DFT results

With DFT-PBEsol, we obtain for orthorhombic FeS₂ (+3% uniaxial strain along [001], other dimensions held) a ⟨dNN⟩ of 2.200 Å, a shortest Fe–X distance (X in the first shell) of 2.200 Å and a maximum first-shell Fe–neighbour separation r_max of 2.243 Å.
With DFT-PBEsol, we obtain for B2 CsI a cell volume per atom of 46.0 A^3/atom. As measured, it has a volume of 47.62 Å³/atom (diffraction).
Calculations on W₃Ta (P4₂/mmc, tetragonal) with DFT-PBE yield a cell volume per atom of 16.8 A^3/atom.
With DFT-PBEsol, we obtain for fcc La (Fm3̄m, cubic) (+2% biaxial strain in the (001) plane, other dimensions held) (remark: doubtful) an intrinsic resistivity at 300 K of 92.8 μΩ cm. Experimentally, unstrained La (fcc, Fm-3m) has a resistivity of 65 μΩ cm (273.15 K, ideal resistivity, impurity part subtracted).